First-principles data

- 27R-SiC (space group R3m, rhombohedral), +3% biaxial strain parallel to (0001): Tersoff (force field) atomic volume 10.3 Å3/atom [measured: unstrained SiC (27-layer polytype, R3m): volume = 10.34 Å³/atom (diffraction)]
- Hf₃Ge₃N₈ (space group R3̄m, rhombohedral): MACE-MPA-0 (machine-learned potential) lowest q = 0 optical phonon frequency ν_opt (minus sign if imaginary) -26.37 cm⁻¹
- LaMn2Ge2 (space group I4/mmm), spins alternating (001) planes: PBE (remark: doubtful: it includes the strain energy of another functional's geometry) energy relative to the FM-initialized state -21.22 meV per Mn atom
- Pb₂ZrHfO₆ (space group P4mm, tetragonal): r2SCAN theoretical band-gap energy 2.61 eV
- ScTaIr₆B (space group F4̄3m, cubic): MACE-MPA-0 (machine-learned potential) lowest q = 0 optical phonon frequency ν_opt (minus sign if imaginary) 84.39 cm⁻¹
- CaSrHf₂O₆ (space group Amm2, orthorhombic): r2SCAN (remark: doubtful) hole conductivity effective mass (directional harmonic mean) 1.804 m_e
- SiSn (space group P3m1, trigonal): PW91 Debye temperature (elastic) 318.5 K
- LaB₅C (space group P4mm, tetragonal): PBEsol DOS at E_F 0.209 states/eV per atom
- ZrSi5N8 (space group I-4), +0.8% uniaxial strain along [100]: PBE energy relative to the unstrained structure -0.250 meV per atom, uniaxial normal stress (compression negative) -0.660 GPa
- Na₂MoO₄ (space group Cmcm, orthorhombic): B3LYP theoretical smallest direct gap 6.253 eV [measured: Na2MoO4 (Fd-3m): optical gap = 4.57 eV (absorption edge from [F(R)hv]^2 plot, UV-Vis diffuse reflectance)]
- AgAl (space group P6₃/mmc, hexagonal), same cell size and shape as CoAl: MS2 (remark: doubtful) average Fermi velocity 8.058 10⁵ m/s
- HfSTe, nanosheet, isotropic in-plane strain of +1.2%: PBEsol average distance from each atom to its closest neighbor 2.643 Å, thickness between the outermost atoms 3.156 Å, minimum first-shell coordination distance d_min of Hf 2.524 Å, maximum first-shell bond length around hafnium 2.524 Å
- Pb₃LaTa₃O₁₂ (space group R3m, rhombohedral): PBEsol crystallographic density D_x 9.943 g cm⁻³, average distance from each atom to its closest neighbor 2.062 Å, cell parameter a 5.657 Å, cell length c 27.04 Å, average nearest-neighbor distance at the 12-coordinate Pb site 2.823 Å
- Y₂Sc₃N₅ (space group R3̄m, rhombohedral), uniaxial strain ε = -3% along [0001]: PBEsol cell parameter a 3.297 Å, cell length c 38.88 Å, crystallographic density D_x 5.209 g cm⁻³, average distance from each atom to its closest neighbor 2.286 Å, minimum first-shell coordination distance d_min of N 2.265 Å, maximum first-shell bond length around nitrogen 2.358 Å
- Ti3Ag (space group Pm-3m), -2% biaxial strain in the (001) plane: PBEsol density of states N(E) averaged over approximately E_F ± 0.2 eV 1.835 states/eV per atom, average Fermi velocity 1.590 10⁵ m/s
- WSTe (space group P6̄m2, hexagonal), +2.4% biaxial strain parallel to (0001): PBE+D3(BJ) cell parameter a 3.391 Å, cell length c 12.86 Å, crystallographic density D_x 8.913 g cm⁻³, average distance from each atom to its closest neighbor 2.587 Å, minimum first-shell coordination distance d_min of Te 2.709 Å, maximum first-shell bond length around tellurium 2.709 Å
- Ni₇AuIn₄ (space group P6̄m2, hexagonal): PBEsol density of states N(E) averaged over approximately E_F ± 0.4 eV 0.683 states/eV per atom
- In₂Ga₂Se₃Te (space group Fmm2, orthorhombic), sheared by +5.4% between the [010] and [001] axes: PBEsol energy relative to the unstrained structure 3.050 meV per atom, shearing stress 0.772 GPa
- Ba₂TiZrO₆ (space group P4/mmm, tetragonal), uniaxial strain ε = -1% along [100]: PBEsol atomic volume 13.5 Å3/atom
- chalcopyrite ZnGeP2 (space group I-42d), -3% biaxial strain in the (001) plane: PBE+D3(BJ) theoretical band-gap energy 1.00 eV [measured: unstrained ZnGeP2 (chalcopyrite, I-42d): band gap = 2.2 eV (298 K)]
- HfTi₂VO₈ (space group P4̄m2, tetragonal), +3.6% biaxial strain parallel to (001): PBEsol ε_⊥ (normal to the (001) plane) -4.219 %
- HfWO₅ (space group Pmn2₁, orthorhombic), uniaxial strain ε = -1.5% along [001]: PBE energy relative to the unstrained structure 2.084 meV per atom, uniaxial normal stress (compression negative) -2.940 GPa
- CSi₅ (space group P3m1, trigonal): r2SCAN single-crystal elastic constant C33 284.5 GPa, single-crystal elastic constant C44 71.04 GPa, isotropic Poisson ratio (VRH) 0.225, empirically estimated Vickers hardness 11.07 GPa, longitudinal wave velocity of the polycrystalline aggregate 9.056 km s⁻¹, isotropic aggregate V_S 5.393 km s⁻¹
- BaHfGe₂Cl (space group Cc, monoclinic): r2SCAN density of states N(E) averaged over approximately E_F ± 0.2 eV 0.346 states/eV per atom
- B1 CdTe, +1% equibiaxial strain in (001), other strain components zero: PBE (remark: doubtful) DOS at E_F 0.532 states/eV per atom
- Pt₂Ru₂GeSi₃ (space group Pm, monoclinic): PET-OMat-S (machine-learned potential) lowest q = 0 optical phonon frequency ν_opt (minus sign if imaginary) 77.10 cm⁻¹
- wurtzite ZnSe (space group P6₃mc, hexagonal): HSE06 theoretical smallest direct gap 2.565 eV [measured: band gap = 2.8 eV (wurtzite)]
- SiO₂ (space group Pccn, orthorhombic): PBEsol cell parameter a 4.734 Å, lattice parameter b 8.094 Å, cell length c 8.643 Å, crystallographic density D_x 2.410 g cm⁻³, average distance from each atom to its closest neighbor 1.616 Å, minimum nearest-neighbour distance for Si 1.610 Å [measured: SiO2 (amorphous, fused quartz): density = 2200 kg/m³ (298 K)]
- ZnCd₂WN₄ (space group Pc, monoclinic): r2SCAN minimum first-shell coordination distance d_min of W 1.866 Å, maximum first-shell bond length around tungsten 1.891 Å
- ZrO₂ (space group P4₂/nmc, tetragonal), at 1.5 gigapascals: LDA (remark: without LO-TO splitting) ω_max(Γ) 668 cm⁻¹ [measured: ZrO2 (tetragonal, P42/nmc) at ambient pressure: highest zone-centre phonon = 648 cm⁻¹ (powder, Raman spectroscopy)]
- TiNb₃Ru₄ (space group Cmmm, orthorhombic), uniaxial strain ε = -2% along [100]: SevenNet-l3i5 (machine-learned potential) atomic volume 15.7 Å3/atom
- Hf₅CN₄ (space group R3̄m, rhombohedral), uniaxial strain ε = +2% along [0001]: SevenNet-l3i5 (machine-learned potential) atomic volume 12.0 Å3/atom